First-principles data

compound  space group  system  theory  remark  result  measured
cubic strontium metagermanate  Pm-3m, No. 221  -  HSE06  -  theoretical direct gap Eg^dir 2.73 eV  smallest direct gap = 3.5 eV (cubic perovskite)
monoclinic MoTeO₆  Pc, No. 7  -  r2SCAN  -  static relative permittivity 17.6  -
NaCl-type ytterbium monoarsenide  -  -  r²SCAN+rVV10  -  V/N 23.7 Å3/atom  volume = 23.12 Å³/atom (diffraction)
monoclinic BeP₂O₄F₄  C2, No. 5  -  r2SCAN  -  E_f -2.75 eV/atom  -
KTaSiO5  P41  -  HSE06  -  theoretical E_gap 5.71 eV  -
orthorhombic YSBr  Pmmn, No. 59  -  HSE06  -  theoretical E_gap 3.84 eV  -
K3AuGe4  Pmmn  -  r2SCAN  -  E_f -0.32 eV/atom  -
Sn2Sb12P7  P-3  -  PBEsol  -  theoretical E_gap 0.00 eV  -
Y2Cu2In  Cmmm  -  r2SCAN  -  V/N 21.4 Å3/atom  -
tetragonal SrTiCl₆  P4₂/m, No. 84  -  r²SCAN+rVV10  -  theoretical Kane energy parameter of the lowest vertical band-to-band transition 0.00 eV  -
orthorhombic K₂VO₂N  Cmce, No. 64  start: r²SCAN  GW (G0W0 from r²SCAN)  -  theoretical E_gap 3.40 eV  -
TlBr  Cmcm  -  HSE06 with spin-orbit coupling where it matters  -  electron effective mass m* 0.33 m₀  TlBr (Pm-3m): electron mass = 0.52 m_e (polaron mass, low temperature, cyclotron resonance)
cubic Cd₃Si₆P₈  P4₃32, No. 212  -  r²SCAN+rVV10  without LO-TO splitting  top zone-centre optical mode 525 cm^-1  -
KBO2  R-3c  -  r2SCAN  -  theoretical density 2.40 g/cm³; energy relative to competing phases -49 meV/atom; cohesive energy per atom 5.65 eV/atom  density = 2.3 g/cm³ (298 K)
triclinic La₁₇Sc₁₅O₄₈  P-1, No. 2  -  r2SCAN  -  electronic dielectric constant 4.60; min ω_opt(Γ) 37 cm^-1; max. Gamma-point phonon frequency (incl. LO/TO splitting) 663 cm^-1; mean wavenumber of the polar vibrational modes 169 cm^-1  -
trigonal Pd₃P₂Se₆S₂  P-3m1, No. 164  -  r²SCAN+rVV10  -  static relative permittivity 8.0  -